DFT results

When RhLi$_{7}$ (Fm$\bar{3}$m) is calculated with DFT (LDA), the D(E) averaged from about 0.2 eV below to about 0.2 eV above E$_{F}$ is 0.405 states/eV per atom.
When HP1-silicon disulfide (+2.4% [010]/[100] shear strain) is calculated with BLYP+D3, the calculated E$_{g}$ (direct) is 3.066 eV.
When PbCd$_{6}$S$_{3}$Se$_{4}$ (R3m) is calculated with DFT-HSE06, the calculated VBM–CBM gap is 0.55 eV.
When KHF$_{2}$ (potassium hydrogen difluoride) (C2/m) (constrained to the TlHF$_{2}$ lattice) is calculated with N12, the B$_{0}$ is 9 GPa. In experiments on unstrained KHF2 (I4/mcm), the bulk modulus is 25.1 GPa (powder).
We ran r2SCAN+rVV10 on Cs$_{2}$MnBr$_{4}$ (cesium tetrabromomanganate(II)) (I4/mmm) (remark: not the ground state) and found that its harmonic mean of the directional hole effective masses is 0.523 m_0 and its max. atomic spin moment m$_{s}$ is 4.628 μB.
We ran r2SCAN+rVV10 on Sb$_{2}$STe$_{2}$ (P2/m) (uniaxial strain ∥ [010]: +2%) and found that its strong-absorption edge at α = 10 × 10⁴ cm⁻¹ is 0.942 eV, its power reflection coefficient at 589 nm is 63.24 %, its index of refraction at 589 nm is 5.166, its imaginary refractive index (589 nm) is 4.265, its index of refraction at 193 nm is 0.987 and its imaginary refractive index (193 nm) is 1.449.
When Cu$_{4}$Si (I4/m) (uniaxial strain ∥ [110]: -0.5%) is calculated with DFT-r2SCAN, the atomic volume is 11.6 Å³ per atom.
We ran SCAN on Li$_{2}$SiSe$_{3}$ (Cmc2$_{1}$) (remark: doubtful) and found that its harmonic mean of the directional hole effective masses is 1.120 m_0.
When CuZnGa$_{2}$ (Cmcm) (-2% biaxial strain parallel to (010)) is calculated with DFT-PBEsol, the atomic volume is 14.8 Å³ per atom.
When Ni$_{6}$InSb (P4/mmm) is calculated with DFT-r2SCAN, the formation energy is -0.09 eV/atom.
We ran PET-OMat-S (machine-learned potential) on BeHg$_{3}$S$_{4}$ (P$\bar{4}$3m) (-1.2% biaxial strain parallel to (001)) and found that its atomic volume is 22.9 Å³ per atom.
We ran DFT-HSE06 on BaBi$_{2}$HfO$_{6}$ (R3) and found that its atomic volume is 16.3 Å³ per atom.
When Ti$_{2}$Al$_{3}$Ir$_{3}$ (R$\bar{3}$m) is calculated with DFT-PBEsol, the lowest optical phonon frequency at Γ (imaginary shown as negative) is 85.45 1/cm.
When MgCd$_{2}$Zn$_{4}$Te$_{7}$ (R3m) (at a pressure of 4 GPa) is calculated with DFT-HSE06, the volumetric strain is -7.478 %.
We ran vdW-DF-C09 on CsGeBiI$_{6}$ (P312) (remark: doubtful: it relaxed to a cell whose proportions differ from the given one's by over 8%) and found that its B$_{0}$ is 13 GPa.
We ran DFT-r2SCAN on Rb2PbBr4 (C2/m) and found that its average distance from the Br site to the atoms in its nearest-neighbour shell is 3.042 Å.
We ran DFT-PBEsol on WCo4Al (F-43m) and found that its crystal density is 10.78 g/cc, its mean nearest-neighbor separation is 2.425 Å, its length of lattice vector a is 6.505 Å and its average distance from the Co site to its 6 nearest neighbors is 2.300 Å.
We ran MACE-MPA-0 (machine-learned potential) on Cu$_{2}$AuSn (P4/mmm) and found that its atomic volume is 16.2 Å³ per atom.
When Ru$_{2}$Pt$_{3}$Ag$_{3}$ (Pmm2) is calculated with HSE12, the total magnetic moment per atom is 0.77 μB per atom.
When SnTe (P63/mmc) is calculated with PET-MAD-S 1.6 (machine-learned potential), the elastic constant C$_{44}$ is 33.85 GPa, the Poisson's ratio (Voigt–Reuss–Hill average) is 0.283, the longitudinal sound speed in the polycrystalline material is 3.193 km/s, the transverse wave speed c$_{T}$ in a polycrystalline solid is 1.756 km/s and the θ$_{D}$ from elastic constants is 181.6 K. Experiment gives SnTe (Fm-3m) a Poisson's ratio of 0.267 (isotropic average of measured elastic constants), a longitudinal speed of sound of 3.005 km/s and a transverse speed of sound of 1838 m/s. Experiment gives SnTe (phase not stated) a Debye temperature of 132 K (85 to 250 K, from Mössbauer recoil-free fraction, Mössbauer effect).
We ran rev-vdW-DF2 on MoRu3Ni2 (Amm2) (-1% uniaxial strain along [100]) and found that its D(E) averaged from about 0.2 eV below to about 0.2 eV above E$_{F}$ is 1.051 states/eV per atom, its strain energy E$_{s}$ is 1.761 meV atom⁻¹ and its longitudinal stress in uniaxial tension (+) or compression (−) is -4.176 GPa.
We ran SCAN on Mo$_{4}$SSe$_{3}$Te$_{4}$ (Cm) and found that its calculated VBM–CBM gap is 0.69 eV.
We ran WC on Ca$_{2}$CoPtN (P4/mmm) and found that its calculated VBM–CBM gap is 0.00 eV.
When Ni$_{2}$Se$_{3}$ (R$\bar{3}$) (-1% biaxial strain parallel to (0001)) is calculated with DFT-PBEsol, the D(E) averaged from about 0.2 eV below to about 0.2 eV above E$_{F}$ is 0.570 states/eV per atom, the strain energy E$_{s}$ is 1.981 meV atom⁻¹ and the average in-plane stress (tensile positive) is -1.778 GPa.
When Nb5In11 (P4mm) is calculated with DFT-r2SCAN, the crystal density is 8.725 g/cc, the mean nearest-neighbor separation is 2.962 Å, the length of lattice vector a is 4.189 Å, the lattice constant c is 18.74 Å and the average distance from the Nb site to its 12 nearest neighbors is 3.071 Å.
We ran DFT-HSE06 on monoclinic Cu2CdGeSeS3 (Cm) (Cm configuration, 50% heteroatomic pairs) and found that its atomic volume is 21.0 Å³ per atom.
When Y$_{4}$SiGeSe$_{2}$ (Cmmm) is calculated with DFT-r2SCAN, the atomic volume is 24.6 Å³ per atom.
We ran AM05 on InAl5P5Sb (Cm) (remark: doubtful) and found that its m$_{e}$* is 0.33 m_0.
When Fe2NiAlC (P4/mmm) is calculated with PET-OMat-S (machine-learned potential), the formation energy is -0.20 eV/atom.
When orthorhombic C6H18AlCl3N2 (Pnma) (uniaxially strained by +1% along [100]) is calculated with optB88-vdW, the calculated VBM–CBM gap is 6.35 eV.
When L12 Pt3Ge (Pm-3m) is calculated with MS2, the D(E) averaged from about 0.2 eV below to about 0.2 eV above E$_{F}$ is 0.377 states/eV per atom and the mean carrier speed at the Fermi energy is 3.426 10⁵ m/s.
When Al$_{6}$BAs$_{7}$ (R3m) is calculated with DFT-PBEsol, the calculated VBM–CBM gap is 0.32 eV.